Simulation summary

DFT-LDA predicts that ScGaIn2O6 [R3] has an elastic constant C44 of 72.54 GPa, a highest zone-centre vibration of the computed cell of 636.1 cm⁻¹, a Poisson's ratio (Hill average) of 0.329, a longitudinal speed of sound in a polycrystal of 6.767 km/s, a transverse speed of sound in a polycrystal of 3.419 km/s and an elastic Debye temperature of 508.5 K. Experimentally, TiHfO4 (orthorhombic alpha-PbO2 type, disordered, Pbcn) has a formation enthalpy of -2034 kJ/mol (powder, 298 K, oxide-melt solution calorimetry with tabulated oxide enthalpies). r2SCAN meta-GGA gives TiHfO₄ [P2₁/c] (remark: doubtful: it includes the strain energy of another functional's geometry) a formation energy of -3.59 eV/atom. GGA-PBE gives a neutral Se-on-S antisite in Zn5S4Se [I-4] (30-atom cell, from the pure elements) a formation energy of 0.25 eV. GGA-PBE gives substitutional selenium on the phosphorus site (Se_P) (next to 3 Mn and 6 Ni) in NiMnP [P-62m] (16.7% Se) a density of states within about 0.4 eV of the Fermi level of 0.678 states/eV per atom, a spin polarisation near the Fermi level of -39.03 %, a net spin moment of the cell of 13.39 μB and a largest spin moment on one atom of 2.225 μB. GGA-PBEsol predicts that Sn₃Ge₅ [Pmc2₁] has a density of states within about 0.4 eV of the Fermi level of 0.089 states/eV per atom. optB88-vdW gives the (001) surface of NbTiN₂ [I4₁/amd] (10.7 Å film) a density of states within about 0.2 eV of the Fermi level of 0.461 states/eV per atom. r2SCAN+D3(BJ)-ATM predicts that a neutral aluminum vacancy (V_Al) (site 2 of 3) in GaAl₃O₆ [Cm] (30-atom cell) has a net spin moment of the cell of 3 μB and a largest spin moment on one atom of 0.737 μB. r2SCAN meta-GGA predicts that substitutional nickel on the palladium site (Ni_Pd) in Al₂PdLi [Fm-3m] (12.5% Ni) (remark: doubtful) has a density of states within about 0.4 eV of the Fermi level of 0.209 states/eV per atom. r2SCAN meta-GGA gives Ni₃Cu₂Al₅ [C2/m] (remark: doubtful: it includes the strain energy of another functional's geometry) a formation energy of -0.46 eV/atom. Measurements on Ta2O5 (phase not stated) find an electron affinity of 3.3 eV. HSE06@PBE gives the (001) surface of B-Ta₂O₅ [C2/c] (8.0 Å film) an electron affinity of 4.64 eV. PET-OMat-S (machine-learned potential) gives FeRu3 [P63/mmc] a lowest optical phonon at the zone centre (negative if imaginary) of 106.6 cm⁻¹. r2SCAN meta-GGA gives In₃AlN₄ [P-43m] a shear modulus (Hill average) of 68.66 GPa, a Young's modulus (Hill average) of 179.6 GPa, an energy of mixing from InN and AlN in the F-43m structure of 37.43 meV/atom, a Poisson's ratio (Hill average) of 0.308, a Vickers hardness (empirical estimate) of 10.37 GPa and a longitudinal speed of sound in a polycrystal of 6.277 km/s. Experimentally, GaTlSe2 (I4/mcm) has a = 8.053, c = 6.417 Å (TlSe type, high-pressure form II, X-ray diffraction) and a density of 6.72 g/cm³ (TlSe type, high-pressure form II, directly measured density). DFT-LDA predicts that GaTlSe₂ [I4/mcm] has a lattice constant a of 7.840 Å, a lattice constant c of 6.318 Å, a density of 7.391 g/cm³, a mean distance to the nearest neighbour of 2.607 Å and a shortest distance between two atoms of 2.423 Å. DFT-LDA predicts that a (100) film of IrRh5 (about 13 Å thick ({111} on the underlying cubic axes), with Cu for the outermost Rh) has a computed band gap of 0.00 eV. GGA-PBEsol gives a neutral carbon vacancy (V_C) (next to 6 Ta) in Ta₄HfC₅ [C2/m] (30-atom cell) a mean outward shift of the defect site's first shell of neighbours of 0.085 Å and a largest shift of a host atom of 0.095 Å. GGA-PBE predicts that NaLiGe₂Ta₂O₁₀ [C2] has a volume of 12.9 Å³/atom. GGA-PBE predicts that a neutral hydrogen interstitial (Hᵢ) in GeSi₂N₄ [P2₁/m] (28-atom cell) has a largest shift of a host atom of 0.678 Å. When MoSi2 (I4/mmm) is measured, the work function is 4.73 eV. r2SCAN meta-GGA gives the (0001) surface of β-MoSi₂ [P6₂22] (4.4 Å film) a work function of 4.21 eV. GGA-PBE predicts that La₃Si₃Sb [P-6m2] has a density of states within about 0.4 eV of the Fermi level of 0.452 states/eV per atom. GGA-PBE predicts that a neutral germanium vacancy (V_Ge) (site 2 of 2) in GeSi₂C₂Sn [P3m1] (48-atom cell, from the pure elements) has a formation energy of -1.07 eV. WC gives substitutional germanium on the phosphorus site (Ge_P) in In₄NP₂Sb [P-4m2] (1 in 8) (remark: doubtful: it includes the strain energy of another functional's geometry) a substitution energy of 0.82 eV. HSE06 hybrid DFT predicts that neutral bromine on the chlorine site (Br_Cl) (site 1 of 3) in Na₆Cl₅Br [C2/m] (36-atom cell) has a computed widest gap near the Fermi level of 5.885 eV and a computed gap between filled and empty levels of 5.885 eV. PBE+D3(BJ) predicts that the (11-20) surface of ZnCdSe₂ [P3m1] (4.2 Å film) has an ionization potential of 6.05 eV. PET-OMAD-S (machine-learned potential) predicts that Ti₆C₅N [C2/m] has a volume of 9.8 Å³/atom. r2SCAN+D3(BJ) gives substitutional silicon on the antimony site (Si_Sb) in a sheet of BiSbTe₃ (under +0.8% of biaxial strain in its plane, 25% Si) (remark: doubtful: the moment doesn't fit the electron count, so bands are partly filled on this k-mesh) a net spin moment of the cell of 0.778 μB and a largest spin moment on one atom of 0.120 μB. PET-OMAD-S (machine-learned potential) gives the (11-20) surface of YLa [R3m] (5.5 Å film) a surface energy of 0.80 J/m2. HSE06@PBE gives the (11-20) surface of MoSnSrO₆ [P312] (8.0 Å film) an electron affinity of 5.04 eV. HSE06@PBE predicts that the (100) surface of GaIn₂P₃ [Imm2] (4.0 Å film) has an ionization potential of 5.83 eV. GGA-PBE predicts that the (110) surface of IrNi [P4/mmm] (3.8 Å film) has a surface energy of 2.53 J/m2. GGA-PBEsol predicts that the (100) surface of Al₄CuRu [P2₁/m] (8.2 Å film) has a mean distance to the nearest neighbour of 2.454 Å, a distance between the film's outermost nuclei of 6.334 Å and a shortest distance between two atoms of 2.414 Å. GGA-PBEsol predicts that the (110) surface of Ni₄Mn [I4/mmm] (5.1 Å film) (remark: doubtful) has a surface energy of 2.93 J/m2. r2SCAN meta-GGA predicts that a neutral aluminum vacancy (V_Al) (site 2 of 2) in SnAl₂Cd₃O₈ [Cm] (28-atom cell) has a net spin moment of the cell of 3 μB and a largest spin moment on one atom of 0.542 μB.